DFT results

MnNi [P4/mmm]; revPBE+D3; μ_spin(Mn): 2.99 μB; μ_spin(Ni): 0.00 μB; vs expt.: MnNi (L1_0, P4/mmm): ordered moment = 3.8 μB (for Mn)
MgB₄ [Pnma]; BEEF-vdW; calculated band gap E_g: 0.37 eV
α-LiFePO₄; revPBE+D3 (remark: D3 may have made this false); high-frequency dielectric constant: 3.70
carlinite (Tl₂S); vdW-DF2 (remark: it relaxed far from the starting structure); atomic volume: 36.1 Å^3/atom; vs expt.: volume = 28.91 Å³/atom (diffraction)
Mn7SiO12 [I41/acd]; LAK; calculated band gap E_g: 0.42 eV
BaMgF4 [Cmc21]; revPBE+D3 (remark: of the electrons alone, at long wavelengths); RI: 1.50; optical anisotropy Δn: 0.0346; vs expt.: refractive index = 1.4674 (single crystal, greatest principal value)
NaCl-type YSb; r²SCAN+D4; shear modulus (isotropic average): 41.1 GPa; polycrystalline Young's modulus E: 102 GPa; Poisson's ratio (polycrystalline average): 0.240; C11: 158 GPa; C12: 19.0 GPa; C13: 19.0 GPa
KFeO₂ [Pbca]; BLYP; lattice parameter a: 5.757 Å; cell length b: 11.498 Å; unit cell dimension c: 16.040 Å; vs expt.: a = 5.6, b = 11.26, c = 15.941 Å (320 K, neutron powder diffraction, on the paper's own axes)
double perovskite Cs₂NaFeCl₆; DFT-r2SCAN; formation energy from the elements: -1.84 eV/atom
wurtz-kesterite Li₂ZnSnSe₄; r²SCAN+rVV10; lattice parameter a: 6.695 Å; cell length b: 7.026 Å; unit cell dimension c: 10.668 Å; interaxial angle β: 128.83 deg; vs expt.: a = 6.685, b = 7.03 Å (single crystal, 296 K, single-crystal X-ray diffraction, on the paper's own axes)
Ni2NbAl [Fm-3m]; DFT (LDA); magnetization M: 0.00 μ_B/atom
β-FeB [Pnma]; BLYP; μ_spin(Fe): 1.25 μB; vs expt.: ordered moment = 1.1 μB (for Fe, 4 K, magnetisation)
Sr2InNbO6 [P21/c]; PBE0; calculated minimum direct energy gap: 6.27 eV
rock-salt SrS, geometry: r2SCAN-rVV10; G0W0 from r²SCAN, plus r²SCAN's shift by spin-orbit coupling; calculated minimum direct energy gap: 4.87 eV; vs expt.: smallest direct gap = 4.83 eV (NaCl type, single crystal, 2 K, direct gap at X point)
xenotime YbPO₄; vdW-DF-cx; formation energy from the elements: -2.83 eV/atom; vs expt.: formation enthalpy = -1937 kJ/mol (powder, 298 K, oxide-melt drop solution calorimetry)
AlB2-type MgB₂; MS2, Reuss's bound, as under hydrostatic pressure; bulk elastic modulus: 150 GPa; vs expt.: bulk modulus = 155 GPa (hexagonal MgB2 (AlB2 type), powder, 300 K, synchrotron x-ray diffraction in diamond anvil cell)
rutile SnO2 [P42/mnm]; r²SCANh (remark: the highest polar mode's); transverse optical phonon frequency at the Γ point: 610 1/cm
rutile MnF₂; HSEsol (remark: in its own antiferromagnetic order); magnetization M: 0.00 μ_B/atom
EuCdGeS4 [Ama2]; DFT (LDA); μ_spin(Eu): 6.69 μB
BN [F4̄3m]; DFT (LDA) (remark: of the electrons alone, at long wavelengths); RI: 2.14; optical anisotropy Δn: 0.000; vs expt.: refractive index = 2.117 (cubic (zincblende), at 589 nm, 300 K); BN (hexagonal layered (hBN), P63/mmc): size of the birefringence = 0.9 (single crystal, at 250 nm, optically negative, imaging spectroscopic ellipsometry)
α-BeSO₄; DFT-r2SCAN; lattice parameter a: 4.502 Å; vs expt.: a = 4.49, c = 6.9 Å (diffraction)
TbPO₄ [I4₁/amd]; r²SCAN+D3 (remark: of the electrons alone, at long wavelengths); RI: 1.77; optical anisotropy Δn: 0.0987; vs expt.: refractive index = 1.866 (at 589 nm, along c)
SrAuSi₃ [I4mm]; rev-vdW-DF2; formation energy from the elements: -0.39 eV/atom
zircon-type HoVO₄; rev-vdW-DF2 (remark: 4f levels left out); calculated minimum direct energy gap: 2.88 eV; vs expt.: band gap = 3.79 eV (optical absorption)
B2 TiNi [Pm-3m]; rVV10; μ_spin(Ti): 0.00 μB; μ_spin(Ni): 0.00 μB
Cu₂MnAl Heusler alloy [Fm3̄m]; LAK; atomic volume: 13.5 Å^3/atom; vs expt.: volume = 13.17 Å³/atom (diffraction)
Na₂O₂ [P6̄2m]; BEEF-vdW; calculated minimum direct energy gap: 2.32 eV
BaSrTi₂O₆ [Fm3̄m]; DFT-PBEsol; lattice parameter a: 7.865 Å
B2 HfRh; optB88-vdW; speed of sound for longitudinal waves: 4.01 km s⁻¹; v_T: 1.34 km s⁻¹; T_D: 167 K; vs expt.: HfRh (phase not stated): Debye temperature = 270 K (calorimetric, annealed 3 h at 1600 °C, low-temperature specific heat)
pyrochlore La₂Zr₂O₇; BEEF-vdW; C33: 258 GPa; C44: 84.0 GPa; C66: 84.0 GPa
LaV₂Al₂₀ [Fd3̄m]; vdW-DF2; atomic volume: 17.5 Å^3/atom; vs expt.: volume = 16.99 Å³/atom (diffraction)
YAB (YAl₃(BO₃)₄) [R32]; DFT-PBEsol; atomic volume: 9.0 Å^3/atom; vs expt.: volume = 9.02 Å³/atom (diffraction)